At the DFT-LDA level, a two-dimensional (2D) nanosheet of chromium sulfide bromide in Pmmn (1 layer thick) shows an electron affinity of 5.5 eV.
At the HSE level, the (110) face of SiCO4 in C2221 (film 13.5 angstroms in thickness) shows an electron affinity of 5.0 eV.
According to GGA-PBEsol, the (110) surface of rock-salt MgS in Fm-3m (20.1 Å film) has an electron affinity of 3.3 eV.
At the GGA-PBEsol level, the (11-20) face of GaAl3P3As in R3m (film 9.7 angstroms in thickness) shows an electron affinity of 4.7 eV.
According to r²SCAN, the (11-20) surface of Mg3SSeTe in P3m1 (6.4 Å film) has an electron affinity of 3.0 eV.
According to HSE06@PBE, the (100) face of lithium zinc thiophosphate in I-4 (film 14.3 angstroms in thickness) has an electron affinity of 3.3 eV.
Experiment gives AlAs (F-43m) an electron affinity of 3.5 eV (approximate value). At the HSE06@PBE level, the (10-10) face of wurtzite aluminum arsenide in P63mc (film 10.5 angstroms in thickness) shows an electron affinity of 3.5 eV.
As measured, Sb2Se3 (Pnma) has an electron affinity of 4.15 eV. According to DFT-LDA, a two-dimensional (2D) nanosheet of rhombohedral antimony selenide (1 layer thick) has an electron affinity of 5.2 eV.
At the revPBE level, a two-dimensional (2D) nanosheet of ordered W0.5Mo0.5Te2 in Cm (2 ML) (remark: doubtful) shows an electron affinity of 3.6 eV.
According to GGA-PBE, the (001) face of ordered Mg0.5Zn0.5O in I41/amd (film 8.6 angstroms in thickness) has an electron affinity of 3.3 eV.
At the PBE+SOC level, a slab model of the (001) surface of zirconia (thickness of about 8 Å, with substitution of the outermost O by Se) shows an electron affinity of 4.9 eV.
Measurements on the (10-10) surface of ZnO (P63mc) find an electron affinity of 4.6 eV ((10-10) face). At the PBE+D3+U level, the (10-10) face of wurtzite zinc oxide (film 11.2 angstroms in thickness) shows an electron affinity of 4.6 eV.